crystal, space group, experiment, functional, remark, maximum zone-center phonon frequency (no LO-TO splitting) [cm-1]
Ti2HfCN2, "Imm2, no. 44", -, PET-OMat-S (machine-learned potential), without LO-TO splitting, 659
BiIn2SbTe6, "Cm, no. 8", -, PET-OMat-S+D3(BJ) (machine-learned potential), without LO-TO splitting, 153
Ni-Al compound NiAl5, "P2/m, no. 10", -, PET-OMat-S (machine-learned potential), without LO-TO splitting, 378
Si3GeSn2, Imm2, -, PBEsol, without LO-TO splitting, 425
ordered InSe0.5S0.5, "R3m, no. 160", -, PBE+D3(BJ), without LO-TO splitting, 264
MgTiO3, C2/m, "MgTiO3 (R-3): highest zone-centre phonon = 714 cm⁻¹ (powder, 293 K, Raman spectroscopy)", rigid-ion Morse (force field), without LO-TO splitting, 815
platinum palladium silicide PtPdSi, "C2/m, no. 12", -, SevenNet-l3i5 (machine-learned potential), doubtful; without LO-TO splitting, 323
CsRbTiF6, P3m1, -, PET-MAD-S 1.6+D3(BJ) (machine-learned potential), without LO-TO splitting, 578
sodium bismuth chloride NaBiCl4, "C2/m, no. 12", -, LDA, without LO-TO splitting, 249
Ta-Al compound TaAl12, "Im-3, no. 204", -, PET-OMat-S (machine-learned potential), without LO-TO splitting, 336
Hg2Zn3S4Se, R3m, -, PBEsol, without LO-TO splitting, 333
barium strontium ruthenium oxide BaSrRuO4, "I4mm, no. 107", -, MACE-MPA-0 (machine-learned potential), without LO-TO splitting, 526
potassium titanium selenide KTiSe2, "R3m, no. 160", -, MACE-MPA-0 (machine-learned potential), without LO-TO splitting, 225
ordered MnS0.5Te0.5, "R3m, no. 160", -, PET-OMat-S (machine-learned potential), without LO-TO splitting, 270
CdSb4, P21/c, -, PBE, without LO-TO splitting, 169
hafnium tin sulfide HfSn2S6, "C2/m, no. 12", -, PET-OMat-S+D3(BJ) (machine-learned potential), without LO-TO splitting, 332
cadmium zinc chloride Cd2ZnCl6, "C2/m, no. 12", -, PET-OMat-S+D3(BJ) (machine-learned potential), without LO-TO splitting, 243
Pt2Ni3Cu, P2/m, -, PET-OMat-S (machine-learned potential), without LO-TO splitting, 261
hafnium molybdenum phosphide HfMoP2, "Imm2, no. 44", -, PET-OMat-S (machine-learned potential), without LO-TO splitting, 372
titanium chromium nitride TiCrN2, "P4/mmm, no. 123", -, PBEsol, without LO-TO splitting, 549
MnFe2Ni3, P2/m, -, MEAM (force field), without LO-TO splitting, 274
Ru-Ga-Bi compound Ru2GaBi, "P21, no. 4", -, PET-OMat-S (machine-learned potential), without LO-TO splitting, 229
W2MoS3Se3, "Cm, no. 8", -, MACE-MPA-0+D3(BJ) (machine-learned potential), without LO-TO splitting, 430
Ga2Al2As3Sb, "R3m, no. 160", -, PBE, without LO-TO splitting, 357